Calculated properties

DFT (PBEsol) gives thallium titanium oxide (Tl$_2$Ti$_2$O$_7$) in C2/m a volume of 15 Å³ per atom.

PET-OMat-S (machine-learned potential) gives tetragonal WBaO$_4$ (+1% biaxial strain in the (001) plane) a volume of 18 Å³ per atom.

DFT (PBEsol) predicts that HgCuSe2 in P3m1 has a volume of 24 Å³ per atom.

DFT (r2SCAN) predicts that barium gold arsenide (BaAuAs) in P6$_3$/mmc has a volume of 28 Å³ per atom.

DFT (PBEsol) gives CuGePAs in R3m a volume of 20 Å³ per atom.

MACE-MPA-0 (machine-learned potential) predicts that monoclinic TlK2RbBr4 in #10 (+1.2% biaxial strain in the (001) plane) has a volume of 40 Å³ per atom.

PBEsol+D3(BJ) predicts that silver aluminum sulfide (AgAlS$_2$) in P4$_2$/m (remark: doubtful: it relaxed to a cell whose proportions differ from the given one's by over 8%) has a volume of 23 Å³ per atom. Measurements on AgAlS2 (P3m1) find a volume of 18.14 Å³/atom (diffraction).

PET-OMat-S (machine-learned potential) gives HfSiS$_4$ in I4$_1$/amd a volume of 21 Å³ per atom.

rev-vdW-DF2 predicts that Mo$_2$WSSe$_5$ in Cm has a volume of 21 Å³ per atom.

DFT (r2SCAN) predicts that calcium magnesium selenide (CaMgSe$_2$) in P4/mmm has a volume of 24 Å³ per atom.

r2SCAN+SOC predicts that HfNbSn intermetallic in I4/mmm has a volume of 21 Å³ per atom.

TM predicts that ScCuTe2 in P-421m has a volume of 24 Å³ per atom.

hybrid DFT (HSE06) gives LiCu2BiS4 in I-42m (+0.75% biaxial strain in the (001) plane) a volume of 21 Å³ per atom.

DFT (r2SCAN) predicts that ZrZnCu intermetallic in P$\bar{6}$m2 has a volume of 16 Å³ per atom.

r2SCAN+rVV10 gives Al$_3$InNSb$_3$ in R3m a volume of 25 Å³ per atom.

DFT (r2SCAN) predicts that WTiSi$_2$O$_8$ in Imm2 has a volume of 9 Å³ per atom.

HISS predicts that CaPdAl$_6$ intermetallic in P4/mmm (-1.6% biaxial strain in the (001) plane) has a volume of 19 Å³ per atom.

r2SCAN+D3(BJ)+SOC predicts that HgTe in F-43m (+1.5% biaxial strain in the (110) plane) has a volume of 35 Å³ per atom. When unstrained HgTe (F-43m) is measured, the volume is 33.70 Å³/atom (diffraction).

hybrid DFT (HSE06) gives CaAg$_2$In intermetallic in Fm$\bar{3}$m (at 4.5 GPa) a volume of 21 Å³ per atom.

DFT (r2SCAN) gives Al$_4$N$_3$As in P3m1 (at 3 GPa) a volume of 13 Å³ per atom.

MACE-MPA-0 (machine-learned potential) predicts that tantalum niobium nitride (TaNb$_2$N$_3$) in P4/mmm has a volume of 13 Å³ per atom.

SCAN+rVV10 gives yttrium scandium oxide (YScO$_3$) in R3c a volume of 13 Å³ per atom.

PET-OMat-S (machine-learned potential) predicts that ThSi2-type YSi$_2$ has a volume of 19 Å³ per atom. When YSi2 (P6/mmm) is measured, the volume is 17.53 Å³/atom (diffraction).

DFT (r2SCAN) gives Zn$_3$MgS$_3$Se in R3m a volume of 21 Å³ per atom.

DFT (PBEsol) predicts that magnesium zinc oxide (MgZnO$_2$) in P3m1 (-1% biaxial strain in the (0001) plane) has a volume of 12 Å³ per atom.

DFT (PBEsol) predicts that BaCdGa$_2$Al intermetallic in I$\bar{4}$m2 has a volume of 23 Å³ per atom.

hybrid DFT (HSE06) gives anti-CdCl2-type Y$_2$C (+0.8% biaxial strain in the (0001) plane) a volume of 23 Å³ per atom. Experiment gives unstrained Y2C (R-3m) a volume of 22.71 Å³/atom (diffraction).

HISS gives Pt$_6$SiGe$_3$ in C2/m a volume of 16 Å³ per atom.

rVV10 predicts that Sb$_2$S$_2$Se in R$\bar{3}$m (at 4.5 GPa) has a volume of 24 Å³ per atom.

PET-MAD-S 1.6 (machine-learned potential) gives zinc germanide (ZnGe) in Cm a volume of 19 Å³ per atom.

DFT (r2SCAN) gives Bi$_2$O$_2$Se in I4/mmm (+1% uniaxial strain along [100]) a volume of 19 Å³ per atom. Experiment gives unstrained Bi2O2Se (I4/mmm) a volume of 18.49 Å³/atom (diffraction).

DFT (PBEsol) gives MoCuAl intermetallic in Fmmm a volume of 14 Å³ per atom.